First-principles data

BaSrTa2N2O4 (space group Cm) by vdW-DF3-opt1 => harmonic mean of the directional hole effective masses 0.367 mₑ
B1 scandium mononitride by rSCAN => atomic volume 11.4 Å^3/atom; vs lab value: volume = 10.94 Å³/atom (diffraction)
AuInSb(110) slab (space group F4̄3m, No. 216), d_slab = 7.1 Å by HSE06 hybrid DFT => E_vac − E_F 4.52 eV
Ti3Ni3PtBi4 (space group Cm) by HSE06 hybrid DFT => Ti₃Pt₄Bi₄–Ti₃Ni₄Bi₄ mixing energy (I4̄2m endmembers as reference) 9.139 meV per atom
Hg₃Zn₅Te₈ (space group Cm, No. 8), neutral Va(Hg) (site 2 of 2), 32-atom simulation cell, with respect to the elemental phases by optPBE-vdW (remark: doubtful: it includes the strain energy of another functional's geometry) => E_form 0.75 eV
Sr₃Zn₂Sn₂ (space group Immm, No. 71), neutral Va(Sr) (12-fold site), supercell of 35 atoms by HSEsol => N(E) within ~0.4 eV of E_F 0.391 states/eV per atom
TiPdSi(101̄0) slab (space group P6̄2m, No. 189), d_slab = 9.2 Å by r²SCAN+SOC => E_vac − E_F 4.43 eV
WMoS₃Se (space group P3̄m1, No. 164), I(Se), 1 of 6 replaced by r²SCAN+D3(BJ) (remark: doubtful: the moment doesn't fit the electron count, so bands are partly filled on this k-mesh) => net μ_spin per cell 0.625 μB, maximum atom-resolved spin moment 0.135 μB
Ba₃PtO₄ (space group I4/mmm, No. 139), neutral Va(Ba) (4-fold site), supercell of 32 atoms by DFT-LDA => net μ_spin per cell 2 μB, maximum atom-resolved spin moment 0.291 μB
Rb₂CrF₅ (space group P4/mmm, No. 123), neutral Va(Cr), supercell of 32 atoms by r²SCAN+rVV10 (remark: doubtful: the moment doesn't fit the electron count, so bands are partly filled on this k-mesh) => net μ_spin per cell 1.502 μB, maximum atom-resolved spin moment 1.921 μB
CaIrGaAl (space group C2/m), (001) surface, 21.3 Å film by vdW-DF-cx => N(E) within ~0.2 eV of E_F 0.548 states/eV per atom
φ-AgIn₂ (space group I4/mcm, No. 140), Ga(Ag), 1 of 8 replaced by AM05 => N(E) within ~0.4 eV of E_F 0.368 states/eV per atom
Ta₂Ni₄AlGe₅ (space group I4/mmm, No. 139) by optB88-vdW => N(E) within ~0.4 eV of E_F 0.472 states/eV per atom
Ta2NbVS10 (space group Pm) by r²SCAN+D3(BJ) => CBM effective mass 1.11 mₑ
NbCr₂ (space group I4₁/amd, No. 141) by PET-OMat-S (machine-learned potential) => atomic volume 14.0 Å^3/atom; vs lab value: NbCr2 (Fd-3m): volume = 14.13 Å³/atom (diffraction)
NbPdSi (space group P6̄2m, No. 189) by r²SCAN+rVV10 => N(E) within ~0.2 eV of E_F 0.811 states/eV per atom